DFT results

GGA-PBE predicts that SrCaHfZrO6 (F-43m) (remark: doubtful: it includes the strain energy of another functional's geometry) has an enthalpy of formation of -3.3 eV per atom.
Experiment gives unstrained SrTiO3 (cubic perovskite, Pm-3m) a highest zone-centre phonon of 546 cm⁻¹ (earlier experimental reports). PET-OMAD-S (machine-learned potential) predicts that cubic SrTiO3 (Pm-3m) (+1.6% uniaxial strain along [111]) (remark: without LO-TO splitting) has a highest-frequency Γ mode without LO–TO splitting of 523 cm-1.
PET-OMAD-S (machine-learned potential) predicts that LiAuTe (Fddd) has a cell volume per atom of 25 A^3/atom.
rVV10+SOC predicts that CuAlO2 (I4mm) (at 8 GPa) has a N(E) within ~0.2 eV of E_F of 0.327 states/eV per atom and an average v_F of 3.117 10⁵ m/s.
PBE0@PBE gives HfMoO4 (P4/mmm) (remark: not the ground state) a calculated band-gap energy of 3.3 eV.
GGA-PBE predicts that ZrAl2 (P6/mmm) has a cell volume per atom of 18 A^3/atom.
HSE06@PBE predicts that a two-dimensional (2D) nanosheet of BiSbSe3 has an electron affinity of 4.7 eV.
SevenNet-l3i5 (machine-learned potential) gives RuCo2NiSi8 (P4/mmm) (at 2 GPa) a cell volume per atom of 13 A^3/atom.
Experimentally, CsPbF3 (R3c) has a volume of 21.84 Å³/atom (diffraction). GGA-PBE gives rhombohedral CsPbF3 a cell volume per atom of 23 A^3/atom.
r2SCAN+rVV10 predicts that CuAu-I ordered InGaAs2 (P-4m2) has a cell volume per atom of 25 A^3/atom.
PBE+U predicts that Mn3CuV2O9 (P3c1) has a highest spin magnetic moment among all atomic sites of 4.550 μ_B.
GGA-PBEsol predicts that Mn3SeTe2 (Imm2) has a cell volume per atom of 28 A^3/atom.
r2SCAN+rVV10 gives In3GaTe2Se2 (Cm) a calculated lowest direct band-gap energy E_dir of 0.502 eV.
r²SCAN gives CuZnSe2 (R3m) (-2% biaxial strain in the (0001) plane) a N(E) within ~0.2 eV of E_F of 0.461 states/eV per atom, an average v_F of 4.465 10⁵ m/s, an E(ε) − E(0) of 6.548 meV/atom and a mean in-plane stress (negative in compression) of -2.443 GPa.
GGA-PBEsol predicts that AgAlPt3O8 (R3m) has a cell volume per atom of 12 A^3/atom.
PET-OMat-S (machine-learned potential) gives PtCoOSe (R3m) (+1.6% biaxial strain in the (0001) plane) an E(ε) − E(0) of 3.952 meV/atom and a mean in-plane stress (negative in compression) of 2.678 GPa.
MACE-MPA-0 (machine-learned potential) gives VN (P6_3mc) (remark: doubtful: it relaxed to a cell whose proportions differ from the given one's by over 8%) an energy relative to the rock-salt phase of 126.8 meV/atom.
GGA-PBE gives hcp Cd (P6_3/mmc) (+1% biaxial strain in the (0001) plane) (remark: without LO-TO splitting) a highest-frequency Γ mode without LO–TO splitting of 94 cm-1.
PET-OMat-S (machine-learned potential) gives ordered In0.375Al0.625N (Cm) an enthalpy of formation of -0.8 eV per atom.
GGA-PBE predicts that La2CoSnO6 (Fm-3m) (at 5 GPa) has a lattice parameter along the a axis of 7.903 angstrom, a crystallographic density D_x of 7.421 g/cc, a mean nearest-neighbour distance of 2.104 angstrom, a minimum first-shell distance around Co of 1.917 angstrom, a maximum first-shell Co–neighbour separation r_max of 1.917 angstrom and a ΔV/V_0 of -5.546 %.
rev-vdW-DF2 gives Sc2Ge2Te5 (P-3m1) (-1.2% biaxial strain in the (0001) plane) a cell volume per atom of 28 A^3/atom.
GGA-PBEsol gives GeZrO4 (Cmmm) (-1% uniaxial strain along [010]) a lattice parameter along the a axis of 6.531 angstrom, a b-axis lattice constant of 6.612 angstrom, a lattice parameter c of 3.068 angstrom, a crystallographic density D_x of 5.712 g/cc, a mean nearest-neighbour distance of 1.940 angstrom and a minimum first-shell distance around Ge of 1.888 angstrom.
PET-MAD-S 1.6 (machine-learned potential) predicts that Nb5P6 (P6_3/mcm) (+0.75% biaxial strain in the (0001) plane) has an E(ε) − E(0) of 1.135 meV/atom and a mean in-plane stress (negative in compression) of 1.455 GPa.
rev-vdW-DF2 predicts that BN (P-6m2) (+1.5% uniaxial strain along [11-20]) has a lowest zone-center optical phonon frequency (negative if imaginary) of 48.64 cm-1.